BiSn2Zn(11-20) surface (R3m), 4.4 Å thin film
functional: DFT (LDA)
remark: doubtful: it includes the strain energy of another functional's geometry
surface energy: 0.51 J/m2

W5Mo3 (P4/mmm)
functional: hybrid DFT (HSE06)
calculated band gap: 0.00 eV

AlScO3 perovskite, substitutional Sr on the Sc site (Sr_Sc), 1 out of 8
functional: PBEsol+U
net spin moment of the cell: 0.967 μB
largest spin moment on one atom: 0.141 μB

TiZr2Mg (P4/mmm)
functional: MACE-MPA-0 (machine-learned potential)
bulk modulus: 76 GPa

GaFe2Sr3O9 (P-3m1), neutral Fe vacancy (V_Fe), simulation box of 45 atoms
functional: r2SCAN+rVV10
density of states within about 0.4 eV of the Fermi level: 0.289 states/eV per atom
spin polarisation near the Fermi level: -51.35 %
net spin moment of the cell: 16.99 μB
largest spin moment on one atom: 2.447 μB

Ge2SSe, 2D sheet
functional: EV93
electron affinity: 2.64 eV

Al2CoTi(11-20) surface (R-3m), 8.3 Å thin film
functional: DFT (r2SCAN)
surface energy: 1.51 J/m2

CoRuVSi3 (R3m), substitutional Pd on the Ru site (Pd_Ru), 1 out of 4
functional: rMS-RPBEl
density of states within about 0.4 eV of the Fermi level: 0.586 states/eV per atom

SnPd5 (Cmmm), neutral Pd vacancy (V_Pd) (site 1 of 3), simulation box of 36 atoms
functional: HISS
density of states within about 0.4 eV of the Fermi level: 0.341 states/eV per atom

Al6RhRuNb4 (P-3m1)
functional: DFT (LDA)
energy of mixing from Nb2RhAl3 and Nb2RuAl3 in the P63/mmc structure: -3.775 meV/atom

GaAlCd2As2S2 (Pm)
functional: DFT (r2SCAN)
energy of mixing from CdGaAsS and CdAlAsS in the R3m structure: 0.867 meV/atom

AlCr2B2 MAB phase, substitutional vanadium on the Cr site, x_V = 25%
functional: DFT (r2SCAN)
lattice constant a: 2.934 Å
lattice constant b: 11.04 Å
lattice constant c: 2.940 Å
mean distance from the doped site to its 6 nearest neighbours: 2.190 Å
change in volume per atom: 2.246 %

AlIn5P3As3 (P1), neutral In vacancy (V_In) (site 3 of 5), pure-element reservoirs, 24-atom supercell
functional: MACE-MPA-0 (machine-learned potential)
defect formation energy: 3.00 eV

Ni3Ti2 (Cmcm), substitutional Pt on the Ni site (Pt_Ni) (next to 7 Ni and 5 Ti), x_Pt = 16.7%
functional: HSE03
density of states within about 0.4 eV of the Fermi level: 0.510 states/eV per atom

wurtzite MgSe (P63mc), Bi substituting for Se, 1 in 36
functional: r2SCAN0
remark: doubtful
calculated widest gap near the Fermi level: 1.660 eV
calculated gap between filled and empty levels: 1.660 eV
experimental value: undoped MgSe (zincblende, F-43m): band gap 4.0 eV

Al6CuAg (Fm-3m), neutral interstitial O atom (O_i), simulation box of 32 atoms
functional: TM
density of states within about 0.4 eV of the Fermi level: 0.358 states/eV per atom

BiMnSr2O6 (C2/m)
functional: DFT (r2SCAN)
density: 6.740 g/cm³
mean distance to the nearest neighbour: 2.073 Å
lattice constant a: 9.841 Å
lattice constant b: 5.686 Å
lattice constant c: 5.769 Å
β of the conventional cell: 125.2 °

Zn3Y6Si2Ge (C2/m)
functional: PET-OMat-S (machine-learned potential)
energy of formation: -0.52 eV/atom

ZnSr3Hg4O8 (R-3m)
functional: MACE-MPA-0+D3(BJ) (machine-learned potential)
elastic constant C11: 74.92 GPa
elastic constant C12: 34.73 GPa
elastic constant C13: 50.80 GPa
elastic constant C33: 203.0 GPa
elastic constant C44: -0.78 GPa
highest zone-centre vibration of the computed cell: 667.0 cm⁻¹

IrCr5(110) surface (P4/mmm), 4.0 Å thin film
functional: DFT (r2SCAN)
remark: doubtful
work function: 4.78 eV

ZnSn7O8 (Amm2), substitutional Cu on the Sn site (Cu_Sn) (site 2 of 5), 1 out of 14
functional: r2SCAN+D3(BJ)
substitution energy: 1.90 eV

HfO2, slab model of the (110) surface, thickness of about 11 Å, with substitution of the outermost O by Se
functional: DFT (PBEsol)
remark: doubtful
density of states within about 0.2 eV of the Fermi level: 0.300 states/eV per atom

Al2Sc2YN5 (C2/m)
functional: DFT (r2SCAN)
density: 4.610 g/cm³
mean distance to the nearest neighbour: 2.135 Å
lattice constant a: 5.422 Å
lattice constant b: 15.74 Å
lattice constant c: 5.415 Å
β of the conventional cell: 109.2 °

Zr4Te5S3 (Cm)
functional: vdW-DF-cx
density of states within about 0.4 eV of the Fermi level: 0.250 states/eV per atom

Heusler FeCo2Si
functional: AM05
density of states within about 0.4 eV of the Fermi level: 1.154 states/eV per atom
spin polarisation near the Fermi level: -67.09 %
largest spin moment on one atom: 2.734 μB
experimental value: ordered moment 2.6 μB (L2_1 full Heusler, for Fe, 300 K, XMCD at L2)

PbO (Fm-3m)
functional: DFT (r2SCAN)
volume: 17.7 Å³/atom
experimental value: PbO (P4/nmm): volume 19.67 Å³/atom (182 K, diffraction)

Sr3HfNb2O9 (P4/mmm), neutral Sr vacancy (site 2 of 2), 30-atom cell, from the pure elements
functional: DFT (PBEsol)
defect formation energy: 2.64 eV

ScHfAg4 (P4/mmm), (101) surface, 13.0 Å film
functional: DFT (PBEsol)
surface energy: 1.88 J/m2

TaNbRu5Co (P4/mmm), Fe substituting for Co, 1 in 4
functional: DFT (PBEsol)
remark: doubtful
net spin moment of the cell: 1.096 μB

Ta (P63/mmc), Zr at a substitutional site (Zr_Ta) (16-fold site), 1 out of 36
functional: DFT (r2SCAN)
substitution energy: 0.10 eV

SrRu2GeAs (I4mm), neutral Sr interstitial, 25-atom cell
functional: DFT (r2SCAN)
density of states within about 0.4 eV of the Fermi level: 0.384 states/eV per atom

Ag2Ba2AsSb (P-6m2), substitutional Si on the As site (Si_As), 1 out of 4
functional: DFT (r2SCAN)
lattice constant a: 4.727 Å
lattice constant c: 9.309 Å
mean distance from the doped site to its 3 nearest neighbours: 2.590 Å
change in volume per atom: 0.514 %